When Ag2Pb3Se4 in R-3m is calculated with r2SCAN+rVV10, the volume per atom is 26.3 Å^3/atom.
We ran PBE on CsCr5Te8 in C2/m, #12 and found that its volume per atom is 27.9 Å^3/atom.
We ran r2SCAN+rVV10 on KFe2TcS4 in Cm, #8 and found that its volume per atom is 24.3 Å^3/atom.
When scheelite-type KTcO4 in I41/a (no spin) is calculated with r2SCAN, the volume per atom is 16.8 Å^3/atom. When KTcO4 (I41/a) is measured, the volume is 16.99 Å³/atom (diffraction).
When BaSi5PN9 in Cm, #8 is calculated with r2SCAN, the volume per atom is 11.8 Å^3/atom.
We ran r2SCAN on Li2MgSnS4 in P2/m, #10 and found that its volume per atom is 18.1 Å^3/atom.
When KNiVF5 in C2/m, #12 is calculated with r2SCAN+rVV10, the volume per atom is 12.6 Å^3/atom.
When GdTe3 in Cmcm is calculated with r2SCAN+rVV10, the volume per atom is 30.3 Å^3/atom.
We ran r2SCAN+rVV10 on AgAlBr4 in P-42c, #112 and found that its volume per atom is 31.8 Å^3/atom.
When Pd2CuGa in Fm-3m, #225 is calculated with r2SCAN, the volume per atom is 13.7 Å^3/atom.
We ran PBE on KFeCl3 in Pnma, #62 and found that its volume per atom is 24.7 Å^3/atom. When it is measured, the volume is 23.70 Å³/atom (diffraction).
We ran PBEsol on Zn2P2S6 in C2/m, #12 and found that its volume per atom is 20.0 Å^3/atom.
When CoMnF6 in R-3 is calculated with HSE06, the volume per atom is 12.7 Å^3/atom.
When Li6Ir2Sn in P6/mmm, #191 is calculated with r2SCAN, the volume per atom is 14.3 Å^3/atom.
We ran r2SCAN+rVV10 on chalcopyrite AgFeSe2 in I-42d, #122 and found that its volume per atom is 23.6 Å^3/atom.
We ran optB86b-vdW on SrSn2Cl6 in P31m, #157 and found that its volume per atom is 25.4 Å^3/atom.
We ran r2SCAN on Ba2AcNbO6 in P21/c and found that its volume per atom is 16.8 Å^3/atom.
When Cs2O in Pn-3m, #224 is calculated with PBE, the volume per atom is 45.8 Å^3/atom. When Cs2O (R-3m) is measured, the volume is 33.10 Å³/atom (diffraction).
We ran PBE on LiSrAs in Pnma and found that its volume per atom is 23.5 Å^3/atom. As measured, it has a volume of 23.13 Å³/atom (295 K, diffraction).
We ran r2SCAN+rVV10 on RbTbS2 in I4/mcm and found that its volume per atom is 28.8 Å^3/atom. When RbTbS2 (R-3m) is measured, the volume is 27.48 Å³/atom (293 K, diffraction).
When In2Po2Te in Cc, #9 is calculated with r2SCAN+rVV10, the volume per atom is 37.6 Å^3/atom.
When Ca5V2N6 in C2/m, #12 is calculated with r2SCAN+rVV10, the volume per atom is 14.6 Å^3/atom.
We ran PBE on Os2TaGa in Fm-3m, #225 and found that its volume per atom is 15.2 Å^3/atom.
We ran PBE on Rb2Mn3F12 in C2/m, #12 and found that its volume per atom is 17.5 Å^3/atom.
We ran r2SCAN on LuMgSn in I4/mmm and found that its volume per atom is 24.3 Å^3/atom.
When LuRu3B2 in P6/mmm is calculated with r2SCAN, the volume per atom is 12.8 Å^3/atom. In experiments on LuRu3B2 (P6/mmm), the volume is 12.88 Å³/atom (diffraction).
When SrHfCl6 in Fddd, #70 is calculated with PBE, the volume per atom is 34.8 Å^3/atom.
We ran PBE on Zr2FeAl3 in R-3m, #166 and found that its volume per atom is 16.9 Å^3/atom.
We ran r2SCAN on GdRh4B in P6/mmm and found that its volume per atom is 15.1 Å^3/atom.
We ran r2SCAN on Fe2InCrS6 in C2/c, #15 and found that its volume per atom is 19.8 Å^3/atom.
When Ni3S2 in P2_1/m, #11 is calculated with r2SCAN, the volume per atom is 14.3 Å^3/atom. Experimentally, Ni3S2 (R32) has a volume of 13.60 Å³/atom (diffraction).
We ran r2SCAN on RbLuF4 in R-3m, #166 and found that its volume per atom is 16.4 Å^3/atom.